DFT results

Measurements on unstrained InSe (P-6m2) find a band gap of 1.31 eV (4 K, near-band-edge photoluminescence peak). At the LDA (VWN) level, epsilon-indium(II) selenide ((0001) biaxial strain, ε = -1.5%) shows a computed smallest direct gap of 0.371 eV.